Computed values

Formula & Symmetry & Case & observed & Method & Remark & Result \\
\hline
ZrHfSi2C4 & P3m1 & - & - & HSE06 & - & threshold energy for strong absorption (10 per micrometer) 1.561 eV; power reflection coefficient at 589 nm 36.06 %; index of refraction at 589 nm 3.367; extinction coefficient k at 589 nm 1.411; index of refraction at 193 nm 2.771; extinction coefficient k at 193 nm 2.062 \\
ordered Mg0.5Cd0.5S & Pmc2_1 & - & - & PBEsol & - & ΔHf -1.02 eV per atom \\
Pb6SSe4Te & P3m1 & - & - & SevenNet-0 (machine-learned potential) & - & V/N 30.4 Å³ per atom \\
Ru7ScZr & Cm & - & - & SevenNet-l3i5 (machine-learned potential) & - & lowest q = 0 optical phonon frequency ν_opt (minus sign if imaginary) 33.22 1/cm \\
CuGeO3 & P21/c & -1.5% biaxial strain in the (001) plane & - & BEEF-vdW & - & density of states N(E) averaged over approximately EF ± 0.4 eV 0.446 states/eV per atom \\
AlScCl6 & - & isolated sheet, biaxial in-plane strain ε = +1.5% & - & HSE06 & - & ionisation energy 9.07 eV \\
Ni3Co3GeSi5 & Pmm2 & -0.5% equibiaxial strain in (001) & - & PBEsol & - & density of states N(E) averaged over approximately EF ± 0.4 eV 0.415 states/eV per atom; spin polarisation near the Fermi level -19.48 %; largest local spin magnetic moment μ_spin 0.466 μB; E_strain 0.675 meV atom⁻¹; mean in-plane stress (negative in compression) -1.880 GPa \\
Ga3Zn4AgY2 & P-4m2 & - & - & r2SCAN & - & C33 146.7 GPa; C44 46.34 GPa; Poisson's ratio (Voigt–Reuss–Hill average) 0.280; polycrystalline longitudinal sound velocity 4.656 km/s; transverse elastic wave velocity in the polycrystal 2.575 km/s; Debye characteristic temperature from elastic data 324.5 K \\
GaHgSe2 & I4/mcm & at a pressure of 6 GPa & - & r2SCAN & doubtful & lattice parameter c 6.166 Å; min. Hg–1NN distance 3.083 Å \\
C4H6 & C2/m & -2.25% equibiaxial strain in (001) & C4H6 (C2/m): a = 7.159, b = 6.455, c = 4.078 Å (5 K, high-resolution neutron powder diffraction, on the paper's own axes) & r²SCAN+D3(BJ) & doubtful & lattice constant a 7.151 Å; lattice constant b 6.055 Å; lattice parameter c 4.024 Å \\
VMnAl2 & P4/mmm & +3% biaxial strain in the (001) plane & - & PBEsol & - & orbital magnetic moment of the most magnetic element 0.029 μB; E_strain 8.663 meV atom⁻¹; mean in-plane stress (negative in compression) 4.192 GPa \\
V7Nb6 & R-3m & - & - & HSE06 & - & V/N 15.5 Å³ per atom \\
In2Co2Ir2FeMn & P-4m2 & P-4m2 ordering, 33% unlike pairs & - & vdW-DF2 & - & density of states N(E) averaged over approximately EF ± 0.4 eV 0.576 states/eV per atom; spin polarisation near the Fermi level 11.15 %; largest local spin magnetic moment μ_spin 3.093 μB \\
Pt2CoSc3 & P4/mmm & +0.75% equibiaxial strain in (001) & - & LDA & doubtful & largest local spin magnetic moment μ_spin 0.121 μB \\
CuNi5 & P-6m2 & +0.75% equibiaxial strain in (0001) & - & SevenNet-l3i5 (machine-learned potential) & - & E_strain 1.329 meV atom⁻¹; mean in-plane stress (negative in compression) 2.560 GPa \\
Al3Co6Y2B & P-6m2 & -1% [0001] uniaxial strain & - & r2SCAN & doubtful & total magnetic moment per atom 0.31 Bohr magnetons per atom \\